Calculated properties

Formula  Symmetry  Case  Method  Remark  Volume [Å³ per atom]  experiment
In2Al2P3As  R3m  +3% biaxial strain in the (0001) plane  PET-OMAD-S (machine-learned potential)  -  24.5  -
trigonal WMo2Se2Te4  No. 156  biaxially strained by +1% in the (0001) plane  LDA  -  23.5  -
tetragonal TaPd6Al  No. 123  -  r2SCAN+SOC  -  14.8  -
cubic zinc sulfide  -  uniaxial strain ∥ [001]: -1%  PBEsol+D3(BJ)  -  18.7  unstrained ZnS (F-43m): volume = 19.84 Å³/atom (diffraction)
tetragonal HfZrW2V4Ge4  No. 107  -  LDA  -  14.8  -
monoclinic In3AlS6  No. 8  at 2 gigapascals  HSE06+D3  -  21.5  -
tetragonal Ca2SiTe4  No. 121  -  PBEsol  -  38.9  -
tetragonal LiBaP  No. 129  -  PBEsol  -  23.6  -
hexagonal zinc telluride  No. 186  uniaxial strain ∥ [11-20]: -0.75%  PET-OMat-S (machine-learned potential)  -  29.5  unstrained ZnTe (P63mc): volume = 27.59 Å³/atom (diffraction)
triclinic Cu4Zn2Si2Se5S3  No. 1  -  PBEsol  -  19.5  -
tetragonal Ca2PdIn  No. 123  -  TPSS  -  24.8  -
rock-salt tantalum carbide  No. 225  biaxially strained by -1% in the (110) plane  r2SCAN  -  11.0  unstrained TaC (Fm-3m): volume = 11.04 Å³/atom (diffraction)
ZnPt2In  Pmm2  -  r2SCAN+SOC  -  16.0  -
hexagonal MgPtP  No. 187  -  SCAN  -  16.7  -
orthorhombic NbPt  No. 51  uniaxial strain ∥ [001]: -1.6%  r2SCAN+D3(BJ)  -  15.9  -
rhombohedral Ba3Be3As2PH3  No. 146  -  SCAN+rVV10  -  17.9  -
cubic ZrIrAuAl  No. 216  -  PBEsol  -  16.7  -
orthorhombic Cs2Na2TiTe4  No. 21  -  r2SCAN  -  43.3  -
monoclinic Bi7SbSe12  No. 6  -  rVV10  -  29.5  -
orthorhombic LaNi2SbC  No. 63  -  vdW-DF2  -  19.1  -
trigonal La3LuS6  No. 156  -  HSE06  -  25.6  -
monoclinic SrPbCdO2ICl  No. 8  -  r2SCAN  -  24.5  -
tetragonal NaLiPbGeS4  No. 82  -  LDA  -  20.7  -
Sc3CuNi2  P4/mmm  -  rev-vdW-DF2  -  16.0  -
orthorhombic ScY2N3  No. 71  -  PBEsol  -  13.3  -
tetragonal Na2HgSnS4  No. 82  -  PBEsol  -  26.6  -
InGaS2  Pmn21  -0.8% uniaxial strain along [010]  PBEsol  doubtful: it relaxed to a cell whose proportions differ from the given one's by over 8%  21.2  -
monoclinic Rb2PdAsP  No. 11  biaxially strained by +2.4% in the (001) plane  PET-MAD-S 1.6 (machine-learned potential)  -  30.3  -
tetragonal CaNi4GeP2  No. 123  -  MS-B86bl  -  13.9  -
Al4N3P  Cm  -  PBEsol  -  12.6  -
orthorhombic Sc3NiCu2  No. 65  at 4 gigapascals  PBEsol  -  15.5  -
triclinic Cs2KRbAgAuP2  No. 1  -  SevenNet-l3i5 (machine-learned potential)  -  34.1  -